DFT results

Task: estimate the DFT-PBE result for delta-hafnium nitride.
Answer: lattice parameter a 4.542 Å, crystal density 13.65 g/cm3, avg. NN distance rNN 2.271 Å and mean nearest-neighbour (NN) distance of nitrogen for a coordination number of 6 2.271 Å
As measured, it has a = 4.527 Å (powder X-ray diffraction) and a density of 13.8 g/cm³ (cubic, 298 K).